Calculated properties

NbMoN2 (No. 194), Pb_Nb, sublattice concentration 1/8; PBE; a-axis length 2.897 Å; c 11.87 Å; mean distance between the dopant and its 6 nearest neighbours 2.502 Å; ΔV_atom/V_atom 3.065 %
Ag, (0001) surface slab, thickness of about 14 Å, with substitution of the outermost Ag by Cu; PBE; nearest-neighbor distance averaged over all atoms 2.763 Å; z_max − z_min of the atomic positions 11.31 Å; nearest-neighbor distance between a substituted site and the rest of the film 2.681 Å
Ga3PSb2(100) surface (No. 44), film 6.2 angstroms in thickness; LDA; valence band maximum below the vacuum level 4.98 eV
HfTiC2 (No. 123); r2SCAN; DOS within ~0.2 eV of EF 0.125 states/eV per atom
ThCo2Si2(100) surface (No. 139), film 4.0 angstroms in thickness; MACE-MPA-0 (machine-learned potential); surface energy per unit area 1.72 J m⁻²
LaMn2Si2 (I4/mmm), As substituting for Si, 1 in 10; PBE; substitutional energy -0.50 eV
WIrO4 (No. 109); LDA (remark: doubtful: it includes the strain energy of another functional's geometry); E_f -1.77 eV atom⁻¹
HfNbGe2O8 (No. 89); MACE-MPA-0 (machine-learned potential); E_f -2.45 eV atom⁻¹
Fe2PtPd (No. 47); EAM (force field); volume per atom 13.0 Å³ per atom
layered perovskite KLaTiO4; r²SCAN+rVV10; E_f -3.33 eV atom⁻¹
Nb3Ga2 (No. 127), v_Nb[0] (4-fold site), supercell size: 30 atoms; r2SCAN; mean outward displacement of first-shell atoms from the defect site -0.113 Å; max. displacement of host atoms 0.118 Å
Be3ZnO4(010) surface (No. 38), film 10.2 angstroms in thickness; MACE-MPA-0 (machine-learned potential); surface energy per unit area 3.07 J m⁻²
corundum-type In2O3(0001) surface, film 4.8 angstroms in thickness; MACE-MPA-0 (machine-learned potential); surface energy per unit area 1.15 J m⁻²
Si2Te3S (No. 5); SevenNet-l3i5 (machine-learned potential); transverse acoustic velocity vT in polycrystalline form 1.576 km/s; θD from elastic constants 162.4 K
fct FePt(110) surface, film 11.4 angstroms in thickness; PBEsol; net magnetic moment μ 1.64 μ_B/atom
hexagonal TaB2(11-20) surface, film 9.3 angstroms in thickness; rev-vdW-DF2; WF 5.07 eV; vs experiment: TaB2 (P6/mmm): work function = 4.06 eV (extrapolated to 0 K from linear high-temperature dependence)
Na2Ti3Cl8 (R3m), neutral Na vacancy (site 1 of 2), 26-atom cell, from the pure elements; PBEsol; formation energy E_f 1.18 eV
NiSi3P4 (No. 121); r2SCAN; a-axis length 5.164 Å; c 10.36 Å; vs experiment: a = 5.16, c = 10.35 Å
Ta3CN2 (No. 38); PET-MAD-S 1.6 (machine-learned potential); E_f -1.00 eV atom⁻¹
MoPt2-type VPt2 (Immm), (110) surface, 8.9 Å film; PBEsol; DOS within ~0.2 eV of EF 1.189 states/eV per atom
MnIrB4 (No. 25); PBE; θD from elastic constants 650.9 K
Ga2Al2N3As (No. 156), Ga_As[0], 32-atom host supercell, chemical potentials taken from the elemental phases; PET-OMat-S (machine-learned potential); formation energy E_f -0.57 eV
ScGaN2 (No. 31); PET-OMat-S (machine-learned potential); G_VRH 59.21 GPa; polycrystalline Young's modulus (Hill) 156.1 GPa
Co, (0001) surface slab, thickness of about 10 Å, with substitution of the outermost Co by Pd; PBE; WF 4.98 eV
cubic BaF2 (Fm-3m), Pb substituting for Ba, 1 in 8; r2SCAN; calculated max. energy gap near EF 6.376 eV; calculated energy separation between the highest filled and lowest empty states 6.376 eV; vs experiment: undoped BaF2 (cubic fluorite, Fm-3m): band gap = 11.0 eV
CdZnSSe (No. 156); PBE0@PBE; calculated lowest direct band-gap energy E_dir 2.912 eV; vs experiment: Cd0.5Zn0.5S0.5Se0.5 (wurtzite, P63mc): band gap = 2.43 eV (film, 300 K, optical transmission)
B1 GdN(001) surface, film 7.3 angstroms in thickness; LDA; DOS within ~0.2 eV of EF 0.031 states/eV per atom; degree of spin polarisation around EF 36.37 %; largest on-site spin moment 6.802 μ_B
Mo(001) surface, film 6.3 angstroms in thickness; optB88-vdW (remark: doubtful: it includes the strain energy of another functional's geometry); surface energy per unit area 3.30 J m⁻²; vs experiment: Mo (Im-3m): mean surface energy = 1.96 J/m² (solid-vapor, at the melting point)
GaAl3In2N6 (P3m1), Zn substituting for Ga, 1 in 4; PBEsol+D3(BJ) (remark: doubtful: it includes the strain energy of another functional's geometry); substitutional energy 2.18 eV
PdIr3Si8 (No. 65); MACE-MPA-0 (machine-learned potential); bulk modulus B0 177 GPa
Ti2VN3 (I4/mmm), (001) surface, 18.8 Å film; PBEsol; surface energy per unit area 1.19 J m⁻²
RuS2(001) surface (No. 58), film 3.6 angstroms in thickness; r2SCAN; nearest-neighbor distance averaged over all atoms 2.200 Å; vertical distance between the film's topmost and bottommost nuclei 2.487 Å; minimum interatomic distance 2.200 Å